Calculated properties

compound	space group	system	theory	remark	result	observed
ScInAlN3	P3m1	+2% biaxial strain in the (0001) plane	G0W0+BSE	-	refractive index at 589 nm with excitons 2.891	-
GeSi3	P2/m	-0.5% biaxial strain in the (010) plane	M11-L	-	calculated band gap 0.7 eV	-
strontium zincate (SrZnO2)	R-3m	+2% biaxial strain in the (10-10) plane, other dimensions held	r2SCAN+D4	-	static dielectric constant 7	-
V4Co4SiGe3	P-43m	at 8 GPa	PBEsol+DMFT	-	largest lasting moment of a d shell in the paramagnet 0.000 μB; largest instantaneous moment of a d shell 1.840 μB	-
Al3P2As	Imm2	-1.6% biaxial strain in the (001) plane	r²SCAN	-	lattice constant a 3.856 Å; lattice constant b 11.56 Å; lattice constant c 5.621 Å; density 2.887 g/cm³; mean distance to the nearest neighbour 2.370 Å; shortest distance from Al to its first shell of neighbours 2.359 Å	-
Cu2CdSnS2Te2	Fmm2	at 2 GPa	PBEsol	-	density of states within about 0.2 eV of the Fermi level 0.071 states/eV per atom	-
Ag3Tl2BiO6	C2/m	+0.8% biaxial strain in the (100) plane	PBEsol	-	volume 17 Å³/atom	-
Mo2Co3Ni	P-6m2	-	AM05	doubtful: it includes the strain energy of another functional's geometry	formation energy 0.2 eV/atom	-
AcLu3O6	Cm	-	r²SCAN	doubtful	hole mass (harmonic mean over directions) 1.336 m_e	-
Cu2Ga2SO3	Cm	-	GW (G₀W₀@HSE06)	-	calculated band gap 2.0 eV	-
Pt2AgGa2	P-3m1	-	PBEsol	-	volume 17 Å³/atom	-
InAlSb2	Pmm2	-	PET-OMAD-S (machine-learned potential)	-	bulk modulus 46 GPa	-
WO3	P-421m	-2.25% biaxial strain in the (100) plane	HSE06	-	volume 14 Å³/atom	unstrained WO3 (P21/c): volume = 13.24 Å³/atom (diffraction)
GeSi11C2	R3m	-0.8% uniaxial strain along [0001]	r2SCAN+rVV10	-	density of states within about 0.4 eV of the Fermi level 0.079 states/eV per atom; energy relative to the unstrained cell 0.822 meV/atom; uniaxial stress, positive in tension -1.952 GPa	-
HfTaC2	R-3m	-	MACE-MPA-0 (machine-learned potential)	-	volume 12 Å³/atom	-
HfPtGa2	Cmcm	-	HSE06	-	calculated band gap 0.0 eV	-